Simulation summary

zinc-blende Si0.5Ge0.5 [F-43m] ((110) biaxial strain, ε = -1.2%) was studied in DFT (r2SCAN) (remark: without LO-TO splitting), where its highest Γ-point phonon frequency equals 427 cm^-1. Experimentally, Si0.5Ge0.5 (diamond-type random alloy, Fd-3m) has a highest zone-centre phonon of 490 cm⁻¹ (film, 300 K, Raman scattering).
PtHgCl6 [C2/m] ([001] axis strained uniaxially by +1.5%) was studied in r2SCAN+D3(BJ) (remark: without LO-TO splitting), where its highest Γ-point phonon frequency equals 336 cm^-1.
Within PET-OMAD-S (machine-learned potential), Al2TiW5 [P-4m2] (remark: without LO-TO splitting) is found to have a highest Γ-point phonon frequency of 344 cm^-1.
Within DFT (r2SCAN), zinc molybdenum oxide (ZnMoO4) [I4_1/a] (at 12 GPa) (remark: without LO-TO splitting) is found to have a highest Γ-point phonon frequency of 882 cm^-1. As measured, ZnMoO4 (P2/c) at ambient pressure has a highest zone-centre phonon of 878 cm⁻¹ (powder, FT-Raman).
Within rVV10, GeHgSeTe [P-6m2] (remark: without LO-TO splitting) is found to have a highest Γ-point phonon frequency of 151 cm^-1.
Zr2DyN3 [P-3m1] was studied in PET-OMat-S (machine-learned potential) (remark: without LO-TO splitting), where its highest Γ-point phonon frequency equals 474 cm^-1.
Within r2SCAN+D3(BJ), Sn2ZrSe4Te2 [P3m1] (+1.5% biaxial (0001) strain at constant perpendicular cell length) (remark: without LO-TO splitting) is found to have a highest Γ-point phonon frequency of 240 cm^-1.
SnGeSi4 [Imm2] was studied in PET-OMat-S (machine-learned potential) (remark: without LO-TO splitting), where its highest Γ-point phonon frequency equals 451 cm^-1.
Bi2Se2Te [Immm] was studied in rev-vdW-DF2 (remark: without LO-TO splitting), where its highest Γ-point phonon frequency equals 140 cm^-1. Experiment gives Bi2Se2Te (rhombohedral tetradymite-type, R-3m) a highest zone-centre phonon of 159 cm⁻¹ (300 K, polarised micro-Raman).
Within DFT (r2SCAN), Zn3CdMgS5 [R3m] ([1-100] axis strained uniaxially by -1%) (remark: without LO-TO splitting) is found to have a highest Γ-point phonon frequency of 397 cm^-1.
Sn2SiS3Se3 [P3m1] was studied in r2SCAN+D3(BJ)-ATM (remark: without LO-TO splitting), where its highest Γ-point phonon frequency equals 462 cm^-1.
SnMo3W3Ge [R3] was studied in DFT-PBEsol (remark: without LO-TO splitting), where its highest Γ-point phonon frequency equals 253 cm^-1.